RPBE run on Ni (space group No. 225), no spin finished: calculated band gap = 0.00 eV [expt.: Ni (Fm-3m): band gap 0 eV (a metal, no gap)]
r2SCANh run on SrMgHfPbO₆ (space group No. 25) finished: calculated band gap = 2.55 eV
HSE06@PBE run on SrZrO₃ (space group No. 74), -0.8% biaxial strain in the (001) plane finished: calculated band gap = 5.44 eV
GW (G0W0@PBE) run on zinc-blende GaAs (space group No. 216) finished: calculated band gap = 0.99 eV [expt.: band gap 1.43 eV (zincblende)]
GGA-PBE run on ScYO₃ (space group No. 194), on the lattice of ScInO3 finished: calculated band gap = 3.42 eV [expt.: ScYO3 (phase not stated): band gap 5.8 eV (film, co-sputtered on Ge)]
GGA-PBE run on Al3GaN2As2 (space group Fmm2), +3% shear strain between [001] and [010] finished: calculated band gap = 0.00 eV
GGA-PBE run on hexagonal LaBr₃ (space group No. 176) finished: calculated band gap = 3.03 eV [expt.: optical gap 5.4 eV (10 K, synchrotron luminescence excitation spectra)]
r²SCAN run on PbCaSn₂O₆ (space group No. 123) finished: calculated band gap = 2.35 eV
GW (G0W0@PBE) run on orthorhombic perovskite KNbO₃, started as Pm finished: calculated band gap = 3.53 eV
r²SCAN run on cubic SrTiO₃ (space group No. 221), +1.2% uniaxial strain along [110] finished: calculated band gap = 2.36 eV [expt.: unstrained SrTiO3 (Pm-3m): band gap 3.2 eV (powder, photoelectrochemical photocurrent spectrum)]
optB88-vdW run on In₂GaAlS₅O (space group No. 8) finished: calculated band gap = 0.49 eV
HSE03 run on Ga2NI (space group P-6m2) finished: calculated band gap = 0.00 eV
GGA-PBE run on CuGaS₂ (space group No. 160) finished: calculated band gap = 0.00 eV [expt.: CuGaS2 (I-42d): band gap 2.35 eV (powder, 295 K, diffuse reflectance)]
PBEsol0 run on beta-SiC, -3% biaxial strain in the (110) plane finished: calculated band gap = 2.48 eV [expt.: unstrained SiC (3C, F-43m): band gap 2.36 eV (298 K)]
DFT-LDA run on ordered TaGa₀.₅Al₀.₅ (space group No. 47), -2.25% biaxial strain in the (001) plane, other dimensions held finished: calculated band gap = 0.00 eV
DFT-LDA run on mitrofanovite Pt₃Te₄ (space group No. 166), +1% biaxial strain in the (0001) plane finished: calculated band gap = 0.00 eV [expt.: unstrained Pt3Te4 (trigonal layered mitrofanovite, R-3m): band gap 0 eV (metallic, no gap)]
GW (G0W0@PBE) run on tetragonal BaTiO3 (space group P4mm), +2% biaxial strain in the (001) plane, other dimensions held finished: calculated band gap = 3.27 eV [expt.: unstrained BaTiO3 (P4mm): band gap 3.25 eV]
HSE06@PBE run on LiGaS₂ (space group No. 4), +3.6% uniaxial strain along [100], other dimensions held finished: calculated band gap = 3.31 eV [expt.: unstrained LiGaS2 (orthorhombic Pna21): band gap 4.15 eV (single crystal, optical absorption)]
SCAN run on PbHfO₂S (space group No. 123), at 12 GPa finished: calculated band gap = 1.37 eV
GLLB-SC run on tetragonal PbTiO3 (space group P4mm), +1.5% uniaxial strain along [110] finished: calculated band gap = 3.42 eV
HSE06@PBE run on ordered Mg₀.₅Zn₀.₅Cl₂ (space group No. 10), on the lattice of MgCdCl4 finished: calculated band gap = 5.26 eV
DFT-LDA run on ZrTiV₂O₈ (space group No. 44) finished: calculated band gap = 0.00 eV
HSE run on Pb₂TiSnO₆ (space group No. 123) finished: calculated band gap = 3.08 eV
HSE06@PBE run on ordered Hf₀.₂₅Zr₀.₇₅S₂ (space group No. 111), at 6 GPa finished: calculated band gap = 2.02 eV